| Crystal | Symmetry | System | Method | Result | observed |
|---|---|---|---|---|---|
| Ga2O3 | Cmc2_1 | - | r2SCAN | K_0 60 GPa | Ga2O3 (β, C2/m): bulk modulus = 202 GPa |
| YNi2CuBe2 | Cmmm | - | PBEsol | modulus of rigidity 74 GPa; Young's modulus E 189 GPa | - |
| CuTcO4(213) | I-4 | - | r²SCAN+U | surface energy per unit area 0.20 J/m^2 | - |
| face-centered cubic Tm | - | - | r²SCAN, at 300 K with vibrations | phonon-corrected volume V at 300 K from the r2SCAN meta-GGA 30.32 A^3/atom | Tm (P63/mmc): volume = 30.27 Å³/atom (diffraction) |
| ordered Ga0.75Al0.25P | P-43m | - | r2SCAN | formation enthalpy -0.58 eV/atom | - |
| KMn3 | P63/mmc | - | r2SCAN | crystal density 2.95 g cm⁻³; decomposition energy (negative if stable) 583 meV per atom; crystal binding energy relative to isolated atoms 2.05 eV/atom; total DOS at the Fermi energy 0.64 per eV per atom | - |
| MgRhIn | P4_2/mmc | spin-orbit: if heavy | r2SCAN | electrical resistivity due to phonon scattering at 300 K in the direction of highest conductivity (r²SCAN plus any spin-orbit coupling correction) 4.55 μΩ-cm; resistivity along the most resistive direction divided by that along the least resistive (r²SCAN, any spin-orbit correction included) 2.78; phonon-limited resistivity at 77 K from the Ziman formula (r2SCAN, including any spin-orbit correction) 0.97 μΩ-cm; (1/ρ)(dρ/dT) of the phonon-limited resistivity at 300 K in r2SCAN with any SOC correction 0.359 % per K; Drude relaxation time at 300 K 23.1 fs; intraband plasma energy at the r2SCAN level 6.05 eV | - |
| HfWN3 | R-3 | - | PBEsol | cell volume per atom 11.6 A^3/atom | - |